{"formula": "S", "sg": "I4/mmm, No. 139", "case": "at 1 GPa", "xc": "r²SCAN+D3(BJ)", "average volume per atom [Å³ per atom]": 21.3, "experimental value": "S (Fddd) at ambient pressure: volume 25.52 Å³/atom (diffraction)"}
{"formula": "YGe3", "sg": "Cmcm, No. 63", "case": "at 8 GPa", "xc": "HSE", "average volume per atom [Å³ per atom]": 18.9}
{"formula": "Rb2NbI6", "sg": "Fm-3m, No. 225", "xc": "BEEF-vdW", "average volume per atom [Å³ per atom]": 44.8}
{"formula": "LuHBrI", "sg": "P-3m1", "xc": "optB88-vdW", "average volume per atom [Å³ per atom]": 23.0}
{"formula": "Zr3Se5Te", "sg": "R3", "xc": "rev-vdW-DF2", "average volume per atom [Å³ per atom]": 26.1}
{"formula": "SrZnBiSb", "sg": "I4/mmm", "xc": "PET-OMat-S (machine-learned potential)", "average volume per atom [Å³ per atom]": 29.2}
{"formula": "HfMn2Ni9", "sg": "P4/mmm", "case": "-1.5% uniaxial strain along [100]", "xc": "GGA-PBEsol", "average volume per atom [Å³ per atom]": 11.3}
{"formula": "Al4B3N6P", "sg": "R3m, No. 160", "xc": "r²SCAN", "average volume per atom [Å³ per atom]": 9.4}
{"formula": "FeTi2Si2", "sg": "Immm", "xc": "HSE", "average volume per atom [Å³ per atom]": 13.5}
{"formula": "MgCd4S2Se3", "sg": "R3m, No. 160", "xc": "GGA-PBEsol", "average volume per atom [Å³ per atom]": 26.4}
{"formula": "Ag8Ni", "sg": "I4/mmm", "case": "+1.5% biaxial strain in the (001) plane", "xc": "MACE-MPA-0 (machine-learned potential)", "average volume per atom [Å³ per atom]": 17.4}
{"formula": "SrBi2O6", "sg": "P-31m, No. 162", "case": "at 7.5 GPa", "xc": "GGA-PBEsol", "average volume per atom [Å³ per atom]": 14.7, "experimental value": "SrBi2O6 (P-31m) at ambient pressure: volume 15.77 Å³/atom (diffraction)"}